Calculated properties

GGA-PBE gives rhombohedral CoSnO3 [R-3] a highest spin moment of any atom of 2.677 Bohr magnetons.
GGA-PBEsol gives alpha-Sn [Fd-3m] a cell volume per atom of 35.0 Å³/atom. Measurements on it find a volume of 34.19 Å³/atom (diffraction).
PET-MAD-S 1.6 (machine-learned potential) predicts that trigonal Ga5AlP4As2 [P3m1] has a B0 of 75 GPa.
GGA-PBEsol predicts that a neutral Al monovacancy (V(Al)) in orthorhombic In3Al2P5 [Imm2] (30-atom cell, from the pure elements) has an E_form of 4.85 eV.